First-principles data

Within r²SCAN+rVV10, pyrite-type nickel disulphide (Pa-3, cubic) is found to have a volume of 15.1 Å³ per atom. In the lab, NiS2 (Pa-3) shows a volume of 15.24 Å³/atom (135 K, diffraction).
Ag2ZrTiN2S2 (Pm) was studied in r²SCANh, where its volume equals 16.2 Å³ per atom.
Within r²SCAN+U, lithium iron(III) diphosphate (C2, monoclinic) is found to have a shear modulus of 66 GPa and a Young's modulus of 168 GPa.
Within r²SCAN, a (010)-oriented double perovskite Ca2ScSbO6 surface is found to have a surface energy of 1.52 J/m².
Within r²SCAN, SrRu2Si (P21/m) is found to have a volume of 22.9 Å³ per atom.
hafnium dinitrate oxide (C2/c, monoclinic) was studied in r²SCAN+rVV10, where its volume equals 13.5 Å³ per atom.
vanadium ferrite (Imma, orthorhombic) was studied in r²SCAN+U, where its largest atomic moment equals 3.71 μB, its magnetisation equals 0.15 T and its lead of parallel spins over the best other order equals -143 meV per magnetic atom. As measured, Fe2VO4 (spinel, Fd-3m) has a saturation moment per atom of 0.109 μB (4 K).
Within r²SCAN+rVV10, Mg3WP4 (Pca21) is found to have a formation energy of -0.58 eV per atom.